DFT results

r2SCAN+U gives F6 Mg1 Mn1 Rb2 [#123] a calculated direct band gap of 5.12 eV.

PBE predicts that H4 Na2 Zn1 [#31] has a calculated direct band gap of 4.36 eV.

HSE06 gives alpha-germanium selenide a calculated direct band gap of 0.37 eV. As measured, it has a smallest direct gap of 1.15 eV (single crystal, room-temperature absorption).

HSE06 predicts that Br1 La1 Mo1 O4 [#7] has a calculated direct band gap of 3.11 eV.

r2SCAN+U+rVV10 predicts that PbMn2O4 [P21/m] has a calculated direct band gap of 1.05 eV.

HSE06 gives Cu3NbTe2Se2 [Cmm2] a calculated direct band gap of 2.19 eV.

HSEsol predicts that Ag1 Rb2 S4 Ta1 [#70] has a calculated direct band gap of 3.49 eV, a calculated E_gap with SO coupling of 3.46 eV, a crystal density of 4.15 g/cm3 and an energy relative to the most stable decomposition products of -7 meV per atom.

HSE06 predicts that Lu3YO6 [P21/m] has a calculated direct band gap of 4.27 eV.

HSE06 gives thortveitite-type scandium pyrogermanate a calculated direct band gap of 6.41 eV, a crystal density of 4.21 g/cm3 and an energy relative to the most stable decomposition products of -7 meV per atom.

HSE06 predicts that ZnTiN2 (zinc titanium nitride) [#33] has a calculated direct band gap of 4.05 eV and a crystal density of 4.89 g/cm3.

PBE gives F12 K4 Mn3 [#139] a calculated direct band gap of 0.24 eV.

HSE06 predicts that Cs2HgTe [Fm-3m] has a calculated direct band gap of 2.69 eV.

HSE06 predicts that A-gadolinium oxide has a calculated direct band gap of 5.83 eV and a crystal density of 8.47 g/cm3. When Gd2O3 (C2/m) is measured, the optical gap is 5.1 eV (roughly, at an unstated temperature, by electron energy-loss spectroscopy, on a thinned polycrystal). When Gd2O3 (cubic, Ia-3) is measured, the density is 7.65 g/cm³ (theoretical density).

HSE06 predicts that Cs2VAs2 [Ibam] has a calculated direct band gap of 0.86 eV.

r2SCAN gives Hf2 Mg1 O5 [#9] (spin-paired calculation) a calculated direct band gap of 3.92 eV.

HSE06 gives (H3O)Cl·H2O [Pm] a calculated direct band gap of 6.57 eV.

HSE06 predicts that Bi1 Li1 Sr1 [#129] has a calculated direct band gap of 1.19 eV.

HSE06 gives AgNiCl3 [R-3c] a calculated direct band gap of 3.74 eV.

r2SCAN+rVV10 gives F2 Na1 [#12] a calculated direct band gap of 2.76 eV.

HSE06 gives BaZnPF [P4/nmm] a calculated direct band gap of 1.23 eV.

r2SCAN+U predicts that F5 Fe3 O2 [#2] has a calculated direct band gap of 2.13 eV.

r2SCAN0 predicts that rock-salt potassium chloride has a calculated direct band gap of 7.57 eV, a crystal density of 1.99 g/cm3 and an energy relative to the most stable decomposition products of -350 meV per atom. Experiment gives it a band gap of 8.5 eV (NaCl type) and a density of 1.98 g/cm³ (sylvine).

r2SCAN+U gives LiCrF6 [R-3] a calculated direct band gap of 0.80 eV.

HSE06 predicts that ThHfBr2Cl6 [C2] has a calculated direct band gap of 3.12 eV.